Calculated properties

- Sc2GaN3 [Immm, no. 71], under 5 GPa pressure: PBEsol volume 10.5 Å³/atom
- YZr3 [Pm-3m]: PBE volume 24.9 Å³/atom
- TiO2-II, +2.4% biaxial strain parallel to (010): PBEsol volume 10.4 Å³/atom; vs experiment: unstrained TiO2 (P42/mnm): volume = 10.41 Å³/atom (diffraction)
- Na [I4/mmm]: r²SCAN+SOC volume 37.7 Å³/atom; vs experiment: Na (Im-3m): volume = 39.49 Å³/atom (293 K, diffraction)
- NbMoCo2 [Cmmm]: PBEsol volume 13.0 Å³/atom
- InGaAl2N4 [P3m1], +1% uniaxial strain along [1-100]: PET-OMAD-S (machine-learned potential) volume 12.0 Å³/atom
- ordered Hf0.5Ti0.5S2 [Cmmm, no. 65], +3% biaxial strain parallel to (001): PET-OMAD-S (machine-learned potential) volume 21.2 Å³/atom
- Cu2CoSnS4 [Fmm2]: PET-OMat-S+D3(BJ) (machine-learned potential) volume 19.0 Å³/atom; vs experiment: Cu2CoSnS4 (I-42m): volume = 19.63 Å³/atom (diffraction)
- ZrC [P6_3mc, no. 186], -1% biaxial strain parallel to (0001): PBEsol volume 15.9 Å³/atom; vs experiment: unstrained ZrC (Fm-3m): volume = 12.98 Å³/atom (298 K, diffraction)
- SrZrZn4Sb4 [P2/m, no. 10]: PET-OMat-S (machine-learned potential) volume 25.5 Å³/atom
- ordered RuGe0.75Si0.25 [R3, no. 146], -1% biaxial strain parallel to (0001): PBEsol volume 13.6 Å³/atom
- ordered Ga0.5Al0.5P [P-4m2, no. 115]: CHGNet 0.3.0 (machine-learned potential) volume 20.9 Å³/atom
- Mn2NiO3 [P-3m1, no. 164]: SevenNet-l3i5 (machine-learned potential) volume 10.8 Å³/atom
- HfZrSO [P3m1, no. 156]: PBEsol volume 14.3 Å³/atom
- InSbTe3 [R3m, no. 160]: PBE+D3(BJ) volume 30.8 Å³/atom
- rock-salt BaTe [Fm-3m, no. 225]: r²SCAN volume 44.0 Å³/atom; vs experiment: volume = 42.62 Å³/atom (diffraction)
- Mn6InGaN2 [P4/mmm], -1.5% biaxial strain in the (001) plane: MACE-MPA-0 (machine-learned potential) volume 11.5 Å³/atom
- ordered W0.5Mo0.5S2 [Pmn2_1, no. 31]: PBE+D3(BJ) volume 17.6 Å³/atom
- WReO6 [Pmma, no. 51]: r²SCAN volume 13.4 Å³/atom
- ScCu2PS2 [I4/mmm, no. 139], -3% uniaxial deformation along [100]: PBEsol volume 17.5 Å³/atom
- Mn4CoGe3 [P-31m]: PBE volume 13.5 Å³/atom
- W [Im-3m, no. 229]: PBE volume 16.2 Å³/atom; vs experiment: volume = 15.85 Å³/atom (diffraction)
- ordered Sn0.25Ge0.25Si0.5O2 [Cmm2, no. 35], -1.6% biaxial strain parallel to (100): rigid-ion Morse (force field) volume 9.3 Å³/atom
- Zr3N4 [Fd-3m]: LDA volume 13.0 Å³/atom; vs experiment: Zr3N4 (I-43d): volume = 10.94 Å³/atom (diffraction)